Compound & Space group & Case & Functional & Remark & Calculated band gap [eV] & expt. \\
\hline
cubic Li$_{3}$Ga & Fm-3m & (110) in-plane biaxial strain of -2.4% & MS2 & - & 0.00 & - \\
monoclinic CuAlSTe & Cc & - & CAM-B3LYP+SOC & - & 5.14 & - \\
trigonal Cd$_{2}$MgSTe$_{2}$ & P3m1 & - & DFT-HSE06 & - & 1.32 & - \\
tetragonal Mg$_{2}$Pd$_{3}$Zn & P4/mmm & - & HSE12 & - & 0.00 & - \\
rhombohedral Bi$_{2}$Te$_{3}$ & R-3m & at 4.5 GPa & M06-2X & - & 2.91 & Bi2Te3 (tetradymite-type, R-3m) at ambient pressure: band gap 0.13 eV (300 K) \\
monoclinic MgPbSn$_{2}$Te$_{4}$ & P2/m & - & r2SCAN0 & - & 0.94 & - \\
triclinic TaMo$_{5}$ & P-1 & - & HSE12s & - & 0.00 & - \\
orthorhombic Ta$_{2}$NbN$_{3}$ & Amm2 & - & optB86b-vdW & - & 0.00 & - \\
trigonal Cd$_{2}$Hg$_{3}$Zn$_{3}$Se$_{8}$ & P3m1 & - & r2SCAN+rVV10 & - & 0.20 & - \\
rhombohedral Mg$_{2}$RuGa$_{3}$ & R-3m & (0001) in-plane biaxial strain of -3% & DFT-PBEsol & - & 0.00 & - \\
ilmenite-type ZnSnO$_{3}$ & - & +2.4% [0001] uniaxial strain & DFT-HSE06 & - & 3.38 & unstrained ZnSnO3 (R-3): band gap 3.7 eV (powder, optical absorption) \\
TiMoRh3Co3 & P-4m2 & - & r2SCAN-L & - & 0.00 & - \\
tetragonal CaYPt$_{2}$ & P4/mmm & +0.75% [001] uniaxial strain & DFT-HSE06 & - & 0.00 & - \\
tetragonal Mg$_{2}$TaIn & P4/mmm & in the unit cell of Mg$_{2}$HfIn & DFT-HSE06 & - & 0.00 & - \\
monoclinic Sr$_{5}$MgSe$_{4}$S$_{2}$ & C2/m & - & GW (G0W0@r2SCAN) & - & 3.96 & - \\
Mn2CoSn & F-43m & - & AM05 & - & 0.00 & - \\
rhombohedral Hf$_{5}$Ga$_{2}$C$_{3}$ & R-3m & at 8 GPa & r2SCAN+SOC & - & 0.00 & - \\
trigonal CoPdNi$_{4}$ & P3m1 & -1.2% [11-20] uniaxial strain & DFT-HSE06 & doubtful: the cell isn't fully relaxed & 0.00 & - \\
rhombohedral ordered In$_{0.6}$Ga$_{0.4}$As & R3m & - & B1WC & - & 0.36 & - \\
orthorhombic CsKAuBi & Ama2 & - & GW (G0W0@r2SCAN) & - & 1.64 & - \\
YPd4Ag & F-43m & - & vdW-DF3-opt1 & - & 0.00 & - \\
CuAgZnSiTe4 & I-4 & - & B3PW91 & - & 1.25 & - \\
orthorhombic TeO$_{2}$ & Fdd2 & - & DFT-HSE06 & - & 4.45 & TeO2 (P41212): optical gap 3.69 eV (from a Tauc plot for an indirect gap, at room temperature, by diffuse reflectance, on a powder) \\
Rb2RuO2Cl4 & I4/mmm & - & M06-2X & - & 6.09 & - \\